Simulation summary

According to optB88-vdW, CeIn3 [Pm-3m] has a volume of 26.2 Å^3/atom. Measurements on CeIn3 (Pm-3m) find a volume of 25.80 Å³/atom (diffraction). According to PBE+U, LiMnPO4 [Pnma] has a volume of 11.2 Å^3/atom. Measurements on LiMnPO4 (Pnma) find a volume of 10.81 Å³/atom (diffraction). According to DFT (PBEsol), Cs2CO3 [P21/c] has a volume of 20.9 Å^3/atom. In the lab, it shows a volume of 21.21 Å³/atom (diffraction). According to PBE+D3, cubic Laves phase HoIr$_2$ has a volume of 17.5 Å^3/atom. In experiments on it, the volume is 17.51 Å³/atom (diffraction). According to PBE+U, Na$_7$Co$_2$O$_6$ [C2/c] has a volume of 14.7 Å^3/atom. Experiment gives it a volume of 14.47 Å³/atom (diffraction). At the HSEsol level, witherite (BaCO3) [Pnma] shows a volume of 14.8 Å^3/atom. Measurements on it find a volume of 15.23 Å³/atom (diffraction). According to DFT (PBE), sillenite-type Bi$_{12}$SiO$_{20}$ has a volume of 16.5 Å^3/atom. In experiments on Bi12SiO20 (I23), the volume is 15.63 Å³/atom (diffraction). At the DFT (PBEsol) level, zinc-blende ZnS [F-43m] shows a volume of 19.2 Å^3/atom. In the lab, it shows a volume of 20.51 Å³/atom (diffraction). According to r2SCAN meta-GGA, AlB2-type ScB$_2$ has a volume of 10.1 Å^3/atom. When it is measured, the volume is 10.08 Å³/atom (diffraction). At the PET-OMATPES (a learned potential that was trained on r²SCAN), at its own relaxed structure and not DFT's level, B2 LaMg shows a volume of 31.4 Å^3/atom. Experiment gives it a volume of 31.05 Å³/atom (diffraction). At the vdW-DF2 level, rock salt LaSb [Fm$\bar{3}$m] shows a volume of 38.0 Å^3/atom. Measurements on it find a volume of 34.17 Å³/atom (diffraction). At the r²SCANh level, Sr2Co2O5 [Ima2] shows a volume of 13.2 Å^3/atom. Experimentally, it has a volume of 13.36 Å³/atom (diffraction). At the AM05 level, defect chalcopyrite ZnGa$_2$Se$_4$ shows a volume of 24.0 Å^3/atom. According to r2SCAN meta-GGA, KSbSe$_2$ [P$\bar{1}$] has a volume of 31.6 Å^3/atom. In the lab, KSbSe2 (P-1) shows a volume of 30.48 Å³/atom (diffraction). According to rVV10, Ag3PO4 [P-43n] has a volume of 14.1 Å^3/atom. As measured, it has a volume of 13.68 Å³/atom (diffraction). At the RPBE level, rhombohedral KIO$_3$ [R3m] (remark: it relaxed far from the starting structure) shows a volume of 22.3 Å^3/atom. As measured, KIO3 (P1) has a volume of 17.76 Å³/atom (diffraction). At the LAK level, KAg$_2$SbS$_3$ [P$\bar{1}$] shows a volume of 26.6 Å^3/atom. Experimentally, it has a volume of 24.70 Å³/atom (293 K, diffraction). At the r2SCAN meta-GGA level, C15 LuRh2 [Fd-3m] shows a volume of 17.0 Å^3/atom. In the lab, it shows a volume of 16.58 Å³/atom (diffraction). At the LAK level, Co$_2$MnGe [Fm$\bar{3}$m] shows a volume of 12.1 Å^3/atom. At the DFT (PBEsol) level, Tm$_2$CdS$_4$ thiospinel shows a volume of 23.9 Å^3/atom. According to DFT (PBE), K$_2$ZnSn$_2$Se$_6$ [P4/ncc] has a volume of 32.3 Å^3/atom. As measured, it has a volume of 29.55 Å³/atom (293 K, diffraction). According to optB86b-vdW, NaYbS$_2$ [R$\bar{3}$m] has a volume of 21.8 Å^3/atom. When it is measured, the volume is 21.68 Å³/atom (293 K, diffraction). According to r²SCAN+rVV10, NaCeP$_2$Se$_6$ [P2$_1$/c] has a volume of 25.2 Å^3/atom. In experiments on it, the volume is 25.52 Å³/atom (293 K, diffraction). At the rev-vdW-DF2 level, CrP4 [C2/c] shows a volume of 14.9 Å^3/atom. At the HSEsol level, EuIrGe$_3$ [I4mm] shows a volume of 19.3 Å^3/atom. According to optB86b-vdW, K$_2$WO$_4$ [C2/m] has a volume of 18.2 Å^3/atom. As measured, it has a volume of 18.36 Å³/atom (diffraction). At the PET-OMATPES (a learned potential that was trained on r²SCAN), at its own relaxed structure and not DFT's level, YNiAl [P-62m] shows a volume of 18.0 Å^3/atom. At the DFT (PBE) level, Ba$_3$Gd$_2$P$_4$S$_{16}$ [Pbcn] shows a volume of 26.1 Å^3/atom. In the lab, Ba3Gd2P4S16 (Pbcn) shows a volume of 24.87 Å³/atom (293 K, diffraction). At the rVV10 level, Th$_7$Rh$_3$ [P6$_3$mc] shows a volume of 28.6 Å^3/atom. In experiments on it, the volume is 27.40 Å³/atom (diffraction). At the HSE06 hybrid DFT level, hcp Tm [P63/mmc] shows a volume of 31.2 Å^3/atom. Measurements on Tm (P63/mmc) find a volume of 30.10 Å³/atom (diffraction). At the PBE0 level, UN [Fm$\bar{3}$m] shows a volume of 15.0 Å^3/atom. When it is measured, the volume is 14.62 Å³/atom (diffraction). At the vdW-DF3-opt2 level, Ba$_3$P$_3$O$_{10}$Cl [Pca2$_1$] shows a volume of 16.5 Å^3/atom. As measured, it has a volume of 16.64 Å³/atom (293 K, diffraction).